GFN1-xTB (tight binding) gives C replacing Ge (C_Ge) in zincblende Si₀.₅Ge₀.₅ (6.25% C doping) a calculated gap between filled and empty levels of 0.182 eV.
PBEsol predicts that CoGe₂RuV₂ (100) (Pmn2₁) (film 7.6 angstroms in thickness) has a work function of 4.67 eV.
SevenNet-l3i5 (machine-learned potential) predicts that a neutral Ce vacancy defect (Vac_Ce) in CeO₂ (I4₁/amd) (30-atom simulation cell, Ce-rich chemical potentials) has a defect formation energy of 16.32 eV.
PBE predicts that Sb substituting for S (site 1 of 4) in Nb2WMoS8 (P-6m2) (1 in 24) has a density of states within about 0.4 eV of the Fermi level of 0.377 states/eV per atom.
In the lab, bulk HfO2 (phase not stated) shows a smallest direct gap of 5.9 eV. HSE06@PBE predicts that t-HfO₂ (100) (film 3.6 angstroms in thickness) has a calculated smallest direct gap of 5.755 eV.
LDA gives Al₂As₂O₇Rb₂ (Imm2) (remark: doubtful: it includes the strain energy of another functional's geometry) an energy of formation of -2.27 eV/atom.
PBEsol predicts that ordered In₀.₅Ga₀.₅N (112̄0) (R3m) (film 10.1 angstroms in thickness) has an ionization energy of 5.35 eV.
HSE06@PBE gives BiCsF₆ (112̄0) (R3̄) (film 12.4 angstroms in thickness) an ionization energy of 11.39 eV.
PET-OMAD-S (machine-learned potential) gives CdSnTe₂ (112̄0) (R3̄m) (film 8.9 angstroms in thickness) a surface energy of 0.29 J/m2.
PBE0@PBE predicts that Ga3PAs2 (Imm2) has a calculated widest gap near the Fermi level of 2.358 eV and a calculated gap between filled and empty levels of 2.358 eV.
PBEsol gives the (110) surface of Fe3Ni2 (C2/m) (7.5 Å film) a work function of 4.49 eV.
In the lab, unstrained S2Zr (P-3m1) shows a band gap of 1.7 eV. PBE0@PBE gives S₂Zr (P3̄m1) (-4.5% biaxial strain in the (0001) plane) a calculated widest gap near the Fermi level of 1.686 eV and a calculated gap between filled and empty levels of 1.686 eV.
PBEsol predicts that Cd₃MgS₆Zn₂ (C2) has a density of 4.221 g/cm³, a mean distance to the nearest neighbour of 2.409 Å, a lattice constant a of 5.613 Å, a lattice constant b of 17.10 Å, a lattice constant c of 5.611 Å and a β of the conventional cell of 90.06 °.
PET-OMat-S (machine-learned potential) gives Bi₂Ni₃Sn₂ (001) (C2/m) (film 15.6 angstroms in thickness) a surface energy of 0.54 J/m2.
LDA (VWN)+SOC predicts that the (101) surface of In (I4/mmm) (12.9 Å film) has a density of states within about 0.2 eV of the Fermi level of 0.502 states/eV per atom.
PBEsol gives CaCd₃ (111) (Pm3̄m) (film 5.3 angstroms in thickness) a surface energy of 0.62 J/m2.
revTPSS predicts that a neutral B vacancy defect (Vac_B) (3-fold site) in B₂NP (P3m1) (36-atom supercell, elemental reference states) (remark: doubtful: it includes the strain energy of another functional's geometry) has a defect formation energy of -0.22 eV.
PBEsol predicts that a neutral Nb vacancy defect (Vac_Nb) in CNbTi (P3m1) (calculated in a cell of 27 atoms) has a mean outward shift of the defect site's first shell of neighbours of 0.048 Å and a largest shift of a host atom of 0.091 Å.
PBE+D3(BJ) gives a sheet of 2H-LaBr2 (P63/mmc) (1 layer) a cleavage energy of 0.25 J/m2.
When W (Im-3m) is measured, the mean surface energy is 2.9 J/m² (crystal-vapour). r²SCAN+rVV10 gives W (111) (Im3̄m) (film 3.6 angstroms in thickness) (remark: doubtful: it includes the strain energy of another functional's geometry) a surface energy of 4.04 J/m2.
AM05 predicts that HfReSi (P6̄2m) has a density of states within about 0.4 eV of the Fermi level of 0.292 states/eV per atom.
PBEsol gives Ni replacing Pd (Ni_Pd) in FePdSi₄ (R3̄m) (site fraction 1/4) a substitution energy of -0.33 eV.
PET-OMAD-S (machine-learned potential) predicts that ordered Sn₀.₂₅Si₀.₇₅ (Pmn2₁) has a volume of 23.1 Å³/atom.
PBEsol gives Cl substituting for Te (site 2 of 3) in a sheet of Bi2Sb2Se3Te3 (1 in 6) a lattice constant a of 4.206 Å, a lattice constant b of 7.167 Å, a height between the outermost atoms of 7.397 Å, a mean distance from the doped site to its 6 nearest neighbours of 3.163 Å and a change in area per atom of 0.115 %.
PET-OMat-S (machine-learned potential) predicts that ordered Ti₀.₅Zr₀.₅Ge₀.₅Si₁.₅ (C222) has a shear modulus (Hill average) of 85.76 GPa, a Young's modulus (Hill average) of 207.9 GPa and a highest zone-centre vibration of the computed cell of 380.4 cm⁻¹.
PBEsol predicts that Pb replacing Ga (Pb_Ga) in a sheet of GaS (site fraction 1/18) has a lattice constant a of 3.603 Å, a height between the outermost atoms of 4.917 Å, a mean distance from the doped site to its 4 nearest neighbours of 2.691 Å and a change in area per atom of 2.002 %.
PBEsol gives zincblende AlP (110) (F4̄3m) (film 5.8 angstroms in thickness) a mean distance to the nearest neighbour of 2.341 Å, a distance between the film's outermost nuclei of 4.240 Å and a shortest distance between two atoms of 2.322 Å.
PBEsol gives Cd substituting for Al in CoCuAl2 (P4/mmm) (1 in 16) (remark: doubtful: the cells may be in different spin or electronic states, so their differences needn't come from the stated change) a substitution energy of 1.52 eV.
vdW-DF2 predicts that the (100) surface of LaCo2B2 (I4/mmm) (3.6 Å film) has a work function of 3.46 eV.
MACE-MPA-0+D3(BJ) (machine-learned potential) gives ordered Sc₀.₅Al₀.₅N (P4/mmm) a volume of 10.0 Å³/atom.
In the lab, Cd0.25Zn0.75O (alloy, P63mc) shows a band gap of 2.46 eV (film, near-band-edge luminescence). GW (G₀W₀@PBE) gives ordered Cd₀.₂₅Zn₀.₇₅O (Amm2) a calculated band gap of 1.07 eV.
LDA gives CrNbSe₄ (Pmn2₁) a net moment of 0.39 μB/atom.